DFT results

Q: What does r²SCAN give for MgTi2Au (P21)?
A: The calculated E_gap is 0.00 eV.

Q: What does r²SCAN give for CuP2O6 (C2/c)?
A: The formation energy per atom is -1.97 eV/atom.

Q: What does r2SCAN+U give for InGaV2O6 (C2/m)?
A: The mass density is 5.56 g/cm3 and the formation energy with respect to competing phases is 12 meV per atom.

Task: estimate the r2SCAN+rVV10 result for ZrMoO5 (P212121).
Answer: atomic volume 13.0 Å³/atom

Q: What does r2SCAN+rVV10 give for AgHgBr3 (Pmn21)?
A: The mass density is 6.47 g/cm3, the formation energy with respect to competing phases is 27 meV per atom and the cohesive energy is 2.14 eV/atom.

Q: What does r2SCAN+U give for Ni2FeGaMo2O8 (Pmma)?
A: The net magnetization is 0.00 μB/atom.

Q: What does r²SCAN give for InMoN2 (C2/m)?
A: The mass density is 6.24 g/cm3, the formation energy with respect to competing phases is 145 meV per atom, the cohesive energy is 4.62 eV/atom and the DOS at the Fermi level is 0.20 per eV per atom.

Task: estimate the r²SCAN result for Ti4N5 (001) (I4/m).
Answer: surface energy per unit area 1.28 J/m^2

Task: estimate the r²SCAN result for PdZnP2 (Pca21).
Answer: formation energy per atom -0.25 eV/atom

Task: estimate the r2SCAN+rVV10 result for PdC (P-3).
Answer: net magnetization 0.00 μB/atom

Q: What does HSE06 give for KTlBr4 (Pnna)?
A: The atomic volume is 39.1 Å³/atom.

Task: estimate the r2SCAN+U+rVV10 result for FeSeF7 (C2/c).
Answer: net magnetization 0.00 μB/atom

Task: estimate the r2SCAN+rVV10 result for In3Ge3Te5 (P1).
Answer: formation energy per atom -0.19 eV/atom

Task: estimate the a learned potential, at 300 K with vibrations, on a structure that the potential relaxed and DFT didn't result for GaAl2V3O12 (C2).
Answer: finite-temperature volume V at 300 K (MLIP, vibrations included) 15.20 Å³/atom

Task: estimate the HSE06 result for CuHgO2 (C2/m).
Answer: net magnetization 0.00 μB/atom

Q: What does r2SCAN+U+rVV10 give for TiN2O6 (P-1)?
A: The formation energy per atom is -1.25 eV/atom.

Q: What does r²SCAN give for SrCa2LaMnFeNb2O12 (100) (Cc) (remark: may be polar)?
A: The surface energy per unit area is 0.95 J/m^2.

Task: estimate the r²SCAN result for YFeIr (Imma).
Answer: K0 150 GPa

Q: What does PBEsol give for Sc2Fe3Si (10-10) (P63/mmc)?
A: The surface energy per unit area is 2.36 J/m^2.

Q: What does r²SCAN give for CrZnP2 (P63/mmc)?
A: The formation energy per atom is -0.18 eV/atom.

Task: estimate the r²SCAN result for lanthanum diiodide (I4/mmm).
Answer: atomic volume 38.3 Å³/atom
When it is measured, the volume is 35.81 Å³/atom (diffraction).

Q: What does r2SCAN+U give for Ni4FeO5 (I4/m)?
A: The net magnetization is 0.00 μB/atom.

Q: What does HSE06 give for Ba2Hg6Sc3CrRu4O24 (R-3)?
A: The calculated lowest direct bandgap is 1.53 eV.

Task: estimate the r²SCAN result for SrLaCuN2 (Cmmm).
Answer: formation energy per atom -0.93 eV/atom